First-principles data

SevenNet-l3i5 (machine-learned potential) run on monoclinic YLuH2O2S2 (Pm) finished: volume = 15 Å^3/atom
PET-MAD-S 1.6 (machine-learned potential) run on NbSeI (F-43m) finished: volume = 27 Å^3/atom [expt.: volume 25.95 Å³/atom (diffraction)]